Calculated properties

Formula, Symmetry, System, Theory, Remark, Result, lab value
Be, P63/mmc, "+1.6% biaxial strain in the (0001) plane, other dimensions held", GGA-PBEsol, -, lowest optical phonon at the zone centre (negative if imaginary) 467.9 cm⁻¹, -
Ta, Im-3m, -, GGA-PBEsol, -, bulk modulus 209 GPa, bulk modulus 196 GPa (bcc)
AlNbO₄, Pbcn, +2.4% biaxial strain in the (001) plane, r2SCAN+D3(BJ)-ATM, -, volume 10.3 Å³/atom, -
GeSc2Se4, -, sheet, rev-vdW-DF2, doubtful, ionization energy 5.24 eV, -
MnFePd₃Ni₃, Pmm2, +1.6% uniaxial strain along [001], PET-OMat-S (machine-learned potential), -, "energy relative to the unstrained cell 1.295 meV/atom; uniaxial stress, positive in tension 1.994 GPa", -
Fe₆NbPb₄O₁₆, C2, -, PBE+U, -, net magnetic moment 0.03 μB/atom, -
La₂O₂Te, I4/mmm, -, MACE-MPA-0 (machine-learned potential), -, volume 22.2 Å³/atom, volume 22.26 Å³/atom (diffraction)
In₃Ga₂AlAs₆, Cm, -, PET-OMAD-S (machine-learned potential), -, bulk modulus 58 GPa, -